Simulation summary

LAK gives MgGeN2 (magnesium germanium nitride) in R-3m a theoretical direct band gap of 3.737 eV. In the lab, MgGeN2 (Pna21) shows a band gap of 4.28 eV (film, optical transmittance). HSE06@PBE predicts that alpha-LiFeO2-type lithium indium oxide ((001) biaxial strain, ε = -1.2%) has a theoretical direct band gap of 3.741 eV. DFT-PBE gives HfGeO4 (hafnium germanate) in P-4m2 a theoretical direct band gap of 1.022 eV. GW (G0W0 from PBE) gives zinc-blende copper(I) chloride (ε = +4.5% along [110], all other strain components zero) a theoretical direct band gap of 1.373 eV. As measured, unstrained CuCl (F-43m) has a band gap of 3.39 eV (2 K).